First-principles data

| crystal | space group | system | theory | remark | calculated direct band gap [eV] | measured |
|---|---|---|---|---|---|---|
| CdMg3F8 | Pm-3m | - | HSE06@PBE | - | 6.870 | - |
| ScGe2NbO6 | Amm2 | -3% biaxial strain in the (001) plane | GLLB-SC | - | 4.805 | - |
| Ca3AsSb | Pm-3m | - | PBE0 | - | 1.648 | - |
| AlGa3N4 | P-43m | - | DFT (LDA) | - | 2.372 | AlGa3N4 (alloy, P63mc): band gap 3.95 eV (film, 106 nm, 300 K, spectroscopic ellipsometry) |
| FeTeSe | Pmn2_1 | -1.5% uniaxial strain along [010] | DFT-PBEsol | - | 0.525 | - |
| Al2GaInN4 | Cm | +2% biaxial strain in the (001) plane, other dimensions held | HSE06@PBE | - | 2.720 | - |
| hexagonal lanthana | - | - | HSE06@PBE | - | 5.763 | La2O3 (C-form, Ia-3): optical gap 5.6 eV (film, onset of strong absorption, UV absorption edge) |
| SnGeSe2 | Pm | - | PBEsol0 | doubtful: the step to a band edge, which was taken from another method's bands, may not hold here | 0.971 | - |